BaReH9 (P63/mmc): theory against experiment

Lattice constant c. Calculations give 9.688 Å with DFT-PBE. Experiment gives 9.323 Å (powder, X-ray diffraction) and 9.322 Å (powder, synchrotron X-ray diffraction).

Highest zone-center phonon (calculated without LO-TO splitting). Calculations give 2130 cm⁻¹ with DFT-r2SCAN and 2077 cm⁻¹ with DFT-PBE. Experiment gives 1991 cm⁻¹ (powder, Raman spectroscopy).

Density. Calculations give 4.88 g/cm³ with DFT-r2SCAN and 4.766 g/cm³ with DFT-PBE. In the lab it is 4.86 g/cm³.

Lattice constant a. Calculations give 5.255 Å with DFT-PBE. Measurements give 5.287 Å (powder, X-ray diffraction).

Bulk modulus. Calculations give 34.1 GPa with DFT-r2SCAN. Measurements give 23.9 GPa (powder, X-ray diffraction in a diamond anvil cell to 33 GPa).